When Be$_2$CrO$_4$ [Pbam, no. 55] is calculated with PBE+U, the volume is 9.4 Å3/atom.
When Pt [Fm-3m, no. 225] is calculated with PBEsol, the mean density of states in a window of roughly ±0.2 eV centred on E$_F$ is 1.791 states/eV per atom, the Fermi velocity averaged over the Fermi surface is 4.367 10⁵ m/s, the G$_{VRH}$ is 66.02 GPa, the aggregate Young's modulus Y (VRH) is 184.1 GPa, the elastic tensor component C$_{11}$ is 358.3 GPa and the elastic tensor component C$_{12}$ is 255.6 GPa. Experimentally, it has a shear modulus of 60.9 GPa (fcc), a Young's modulus of 166 GPa (fcc), a C11 of 347 GPa (cubic, single crystal, 298 K) and a C12 of 254 GPa (extrapolated to 0 K).
We ran SevenNet-l3i5 (machine-learned potential) on Ta$_8$C$_5$ [R-3m, no. 166] and found that its bulk modulus is 237 GPa.
When IrRhCo$_2$ [R-3m, no. 166] (shear strain of +1.5% between the [0001] and [1-100] directions) is calculated with vdW-DF2, the net magnetic moment μ is 1.18 μB per atom.
When MgZn6O7 [C2/m] (-2.4% uniaxial strain along [010]) is calculated with PBEsol, the unit-cell edge length a is 13.28 angstrom, the cell length b is 2.946 angstrom, the unit-cell edge length c is 7.433 angstrom, the crystallographic density D$_x$ is 6.522 g cm⁻³, the average nearest-neighbor distance ⟨d$_{NN}$⟩ is 2.108 angstrom and the shortest Zn–neighbor distance in the first coordination shell is 2.110 angstrom.
When ordered CsGeBr$_{1.5}$I$_{1.5}$ [Cm, no. 8] is calculated with LDA, the hole eff. mass (directional harmonic avg.) is 0.061 m_0.
When NaAsF$_6$ [Fm-3m, no. 225] is calculated with PBE, the ν$_H$ is 0.358, the polycrystalline longitudinal elastic wave velocity v$_l$ is 3.654 km/s, the isotropic aggregate V$_S$ is 1.720 km/s and the Debye temperature (elastic) is 223.2 K.
When Rb6BiAs [P4/mmm] (at 4.5 GPa) is calculated with PBE+D3, the hole eff. mass (directional harmonic avg.) is 0.773 m_0.
When ordered Mg$_{0.375}$Cd$_{0.375}$Zn$_{0.25}$O [Pmm2, no. 25] is calculated with r²SCAN, the volume is 10.9 Å3/atom.
We ran PBE on a two-dimensional structure of CrTaS$_4$ (remark: not the ground state) and found that its net magnetic moment μ is 0.45 μB per atom.
We ran PBE on HfZr3Se8 [P-4m2] and found that its ΔH$_f$ is -1.07 eV atom⁻¹.
We ran PBE on TaRu$_2$ [Fd-3m, no. 227] and found that its unit-cell edge length a is 7.200 angstrom, its crystallographic density D$_x$ is 13.63 g cm⁻³ and its average nearest-neighbor distance ⟨d$_{NN}$⟩ is 2.692 angstrom.